DD-RSH-CAM gives AlCuI4 [I-4, #82] a calculated min. direct gap of 5.121 eV. PBE0 gives Na2GeBr2Cl2 [Cmmm] (+3% uniaxial strain along [010], other dimensions held) a calculated min. direct gap of 4.577 eV. DD-r2SCANH predicts that CdSiF6 [Fm-3m, #225] has a calculated min. direct gap of 12.16 eV. r2SCAN meta-GGA predicts that α-cristobalite SiO2 [P41212] (+3% uniaxial strain along [001], other dimensions held) has a calculated min. direct gap of 6.311 eV. When unstrained SiO2 (P42/mnm) is measured, the optical gap is 8.75 eV (single crystal, 290 K, optical absorption threshold).